At the HISS+SOC level, MgSbO$_3$ (R$\bar{3}$) shows a calculated band gap of 3.46 eV.
At the r²SCAN+rVV10 level, V$_4$Ni (C2/m) (+1.5% biaxial strain in the (001) plane) shows a volume of 12.7 Å³/atom.
At the PBEsol level, ScBiO3 (Cc) (+3% biaxial strain in the (001) plane, other dimensions held) (remark: without LO-TO splitting) shows a highest zone-center phonon of 616 cm-1.
In the lab, unstrained MgSiAs2 (I-42d) shows a band gap of 1.83 eV. According to r²SCAN+D3(BJ), chalcopyrite MgSiAs$_2$ (+3% biaxial strain in the (001) plane) has a calculated band gap of 1.23 eV.
At the HSE06 level, Fr2MnI2Cl4 (I4/mmm) (+1% biaxial strain in the (001) plane) shows a volume of 36.7 Å³/atom.
According to PBEsol, MgCd$_6$Se$_6$Te (R3m) has a hole mass (harmonic mean over directions) of 0.317 m_e, a shear modulus (Hill average) of 14.86 GPa, a Young's modulus (Hill average) of 40.51 GPa, an elastic constant C11 of 73.85 GPa and an elastic constant C12 of 39.05 GPa.
According to PBEsol, Ru$_2$CuAl$_3$ (Cmmm) (remark: without LO-TO splitting) has a highest zone-center phonon of 391 cm-1.
Experimentally, Ge (Fd-3m) has a volume of 22.63 Å³/atom (diffraction). According to HSE12s, 4H-Ge (P6$_3$/mmc) has a volume of 22.9 Å³/atom.
According to PBEsol, Sn2TiS5Se (Cm) (remark: doubtful: the gap is so narrow that the bands may be crossed or inverted) has a calculated smallest direct gap of 0.452 eV.
At the rVV10 level, MnFeTe$_2$ (P$\bar{4}$m2) (remark: doubtful: the cells may be in different spin or electronic states, so their differences needn't come from the stated change) shows a density of 6.734 g/cm³, a mean distance to the nearest neighbour of 2.601 Å, a lattice constant a of 3.705 Å, a lattice constant c of 6.575 Å and a mean distance from the Te site to its 4 nearest neighbours of 2.601 Å.
According to PBEsol, IrIn$_2$ (P4/mmm) has an elastic Debye temperature of 246.5 K.
At the PBEsol level, BeZn$_3$SeTe$_3$ (Cm) shows a lowest optical phonon at the zone centre (negative if imaginary) of 41.14 cm⁻¹.